Calculated properties

When delta-NiIn (Pm3̄m) is calculated with r2SCAN, the volume is 15.1 Å³/atom.
We ran r2SCAN on Sc3ZrN4 (Cmmm) and found that its volume is 11.5 Å³/atom.
We ran r2SCAN+rVV10 on orthorhombic AuTe₂I (Pmma) and found that its volume is 31.0 Å³/atom. In the lab, it shows a volume of 30.24 Å³/atom (diffraction).
When monoclinic LiZnBO₃ (Cc) is calculated with HSE06, the volume is 9.9 Å³/atom.